Benchmark for LaNi3 (R-3m)

Lattice constant c: expt.: 25.01 Å (diffraction) | calculated: PBEsol 24.63 Å
Formation energy: expt.: -84.1 kJ/mol, or -0.218 eV/atom (formation enthalpy) | calculated: PBEsol -0.319 eV/atom; r2SCAN -0.257 eV/atom; PBE -0.318 eV/atom; r2SCAN+rVV10 -0.26 eV/atom
Volume: expt.: 15.56 Å³/atom (diffraction) | calculated: r2SCAN 15.02 Å³/atom; PBE 15.45 Å³/atom; PBEsol 14.62 Å³/atom; PET-OMat-S (machine-learned potential) 15.25 Å³/atom; CHGNet 0.3.0 (machine-learned potential) 15.35 Å³/atom; r2SCAN+rVV10 14.81 Å³/atom
Lattice constant a: expt.: 5.086 Å (diffraction); 5.083 Å (hexagonal); 5.084 Å | calculated: PBEsol 4.966 Å